DFT results

[PET-MAD-S 1.6 (machine-learned potential)] beta-tin Ge [#141]: bulk modulus K = 74 GPa; vs lab value: Ge (diamond, Fd-3m): bulk modulus 77.2 GPa (298 K)
[PBE] HfTiCN [#123]: bulk modulus K = 258 GPa
[PBEsol] FeSi [#198], same cell size and shape as RuSi: bulk modulus K = 76 GPa; vs lab value: unstrained FeSi (B20, P213): bulk modulus 172 GPa (powder, X-ray diffraction in multianvil apparatus)
[LDA] ordered ZnSe0.25Te0.75 [#25]: bulk modulus K = 59 GPa
[MACE-MPA-0 (machine-learned potential)] Mg2Zn5O7 [R3m]: bulk modulus K = 126 GPa
[PBE] VHfO4 [#109]: bulk modulus K = 204 GPa
[PET-OMat-S (machine-learned potential)] RuTi [Pm-3m], on the lattice of RuAl: bulk modulus K = 284 GPa
[GFN1-xTB (tight binding)] hcp Pt [#194] (remark: doubtful: it relaxed to a cell whose proportions differ from the given one's by over 8%): bulk modulus K = 152 GPa; vs lab value: Pt (Fm-3m): bulk modulus 278.3 GPa (298 K, isothermal)
[PBE+D3(BJ)] Na6AsBi [#187]: bulk modulus K = 22 GPa
[PET-MAD-S 1.6 (machine-learned potential)] Zn4Se3Te [Pmm2]: bulk modulus K = 56 GPa
[CHGNet 0.3.0 (machine-learned potential)] MgCdCu4O6 [Cm]: bulk modulus K = 115 GPa
[MACE-MPA-0 (machine-learned potential)] ordered Hf0.5Ti0.5Ge [#51]: bulk modulus K = 129 GPa
[PBE] hexagonal Na3Sb [P63/mmc]: bulk modulus K = 20 GPa
[PET-OMat-S (machine-learned potential)] PtCo2Mn [#25]: bulk modulus K = 138 GPa
[MACE-MPA-0 (machine-learned potential)] Al2CuPt [#10]: bulk modulus K = 150 GPa
[PET-OMAD-S (machine-learned potential)] MgPt2 [Fd-3m]: bulk modulus K = 172 GPa